Computed values

SCAN predicts that α-Si3N4 has a calculated minimum direct band gap of 5.39 eV. Measurements on it find an optical gap of 5.6 eV (powder, diffuse reflectance edge).

HSE06 gives rhombohedral TbH2Br [R-3m, #166] (remark: 4f levels left out) a calculated minimum direct band gap of 2.69 eV and a calculated band gap with SOC of 2.38 eV.